Computed values

Measurements on WMoS2Se2 (alloy, P63/mmc) find an optical gap of 1.74 eV (nanostructure, UV-Vis absorbance).
Q: What does r²SCAN+D3(BJ) give for a free-standing 2D crystal of WMoS₂Se₂ [Pm, monoclinic] (1L nanosheet)?
A: The computed band gap is 1.63 eV.

Task: estimate the GW (G₀W₀@PBE) result for Hf3ZrO8 [I-42m].
Answer: computed band gap 6.03 eV

Experimentally, Cs2Te (Pnma) has a band gap of 3.2 eV (p-type).
Task: estimate the PBE0@PBE result for Cs2Te [Pnma].
Answer: computed band gap 3.37 eV

Task: estimate the r²SCAN result for the (100) surface plane of LaSH [P4/nmm, tetragonal] (12.2-Å-thick slab).
Answer: computed band gap 1.13 eV